Simulation summary

| formula | symmetry | system | measured | method | remark | result |
|---|---|---|---|---|---|---|
| PbBr2 (lead bromide) | R-3m | sheet, 3-layer slab | - | r²SCAN+rVV10 | - | conduction band minimum below the vacuum level 4.20 eV |
| ordered Si0.5Ge0.5 | Pmma | (100) slab, 5.9 Å thick hydrogen-passivated film | - | DFT (PBE) | - | conduction band minimum below the vacuum level 3.20 eV |
| CoCu3 | Pm-3m | (111) slab, d_slab = 8.2 Å | - | DFT (PBEsol) | - | average distance from each atom to its closest neighbor 2.478 angstrom; separation of the film's two opposite outermost atomic planes 6.112 angstrom; shortest interatomic distance 2.470 angstrom |
| 3R-tungsten disulfide | - | sheet, 2-layer slab | WS2 (R3m): ionisation energy 5.74 eV (film, 1 layer) | DFT (PBE) | doubtful | ionisation energy 5.06 eV |
| Sn (tin) | Fm-3m | (110) slab, d_slab = 8.5 Å | Sn (I41/amd): mean surface energy 0.68 J/m² (solid at melting point) | r2SCAN meta-GGA | - | surface energy 0.31 J m⁻² |
| SrH2 (strontium hydride) | Fm-3m | Y_Sr, 1 out of 16 | - | DFT (PBEsol) | - | a-axis length 5.742 angstrom; ⟨dNN⟩ (dopant site, 8-fold coordination) 2.274 angstrom; volume change per atom -2.611 % |
| PdNiSi2 | Pmc21 | (010) surface, 17.8 Å film | - | DFT-LDA | doubtful: it includes the strain energy of another functional's geometry | surface energy 2.19 J m⁻² |
| In2AlSb3 | P3m1 | neutral F interstitial, 24-atom cell, from the pure elements | - | DFT (PBEsol) | - | formation energy -3.20 eV |
| ordered Mg0.25Zn0.75Se | Pm-3m | - | - | optB88-vdW | - | volume 20.2 Å^3/atom |
| beta-InSe | P63/mmc | Pb substituting for In, 1 in 16 | - | HSE03 | doubtful: the step to a band edge, which was taken from another method's bands, may not hold here | computed energy of the lowest unoccupied state relative to the highest occupied state 0.000 eV |
| ordered Sc2Se0.5S2.5 | - | sheet | - | DFT (PBE) | doubtful | conduction band minimum below the vacuum level 5.21 eV |
| Zr2Ga | I4/mcm | (100) slab, d_slab = 13.2 Å | - | DFT (PBEsol) | - | electronic DOS in a window of about ±0.2 eV centered on the Fermi energy 0.964 states/eV per atom |
| TaNbMo2O11 | R3m | - | - | DFT-LDA | - | computed band gap 2.20 eV |
| BaCaPt3O8 | R3m | - | - | DFT (PBE) | doubtful: it includes the strain energy of another functional's geometry | E_mix (ref. Ca2Pt3O8 and Ba2Pt3O8, both R-3m) 26.14 meV per atom |
| rhombohedral BiFeO3 | R3c | neutral Fe-on-Bi antisite, 30-atom cell, from the pure elements | - | DFT (PBE) | - | formation energy 1.05 eV |
| 2H-silver | - | (11-20) slab, d_slab = 8.8 Å | - | MS2 | doubtful | electronic DOS in a window of about ±0.2 eV centered on the Fermi energy 0.203 states/eV per atom |
| ordered In0.8Al0.2P | I-4 | - | - | PET-OMAD-S (machine-learned potential) | - | formation energy per atom -0.27 eV atom⁻¹ |
| MoFeCuMg | P4mm | (110) surface, 3.7 Å film | - | DFT (PBEsol) | - | electronic DOS in a window of about ±0.2 eV centered on the Fermi energy 0.655 states/eV per atom; spin polarization near the Fermi level -26.09 %; largest on-site spin moment 2.591 μB |
| SiAs (silicon arsenide) | - | sheet | - | DFT (PBEsol) | - | directionally averaged hole effective mass (harmonic mean) 0.321 m₀ |
| Na2Cd3SeS3 | R3m | - | - | PET-OMAD-S (machine-learned potential) | - | formation energy per atom -0.70 eV atom⁻¹ |
| Zr2TiSiO8 | I-4m2 | - | - | DFT (PBE) | - | volume 11.9 Å^3/atom |
| KLiTa2O6 | R3 | neutral V_O (3-fold site), 30-atom host supercell, chemical potentials taken from the elemental phases | - | DFT (PBE) | doubtful: it includes the strain energy of another functional's geometry | formation energy 6.15 eV |
| Ge3H | - | sheet | - | MS2 | - | ionisation energy 4.73 eV |
| Li3N-type sodium nitride | - | O_N, 1 out of 8 | - | r2SCAN meta-GGA | - | electronic DOS in a window of about ±0.4 eV centered on the Fermi energy 0.079 states/eV per atom |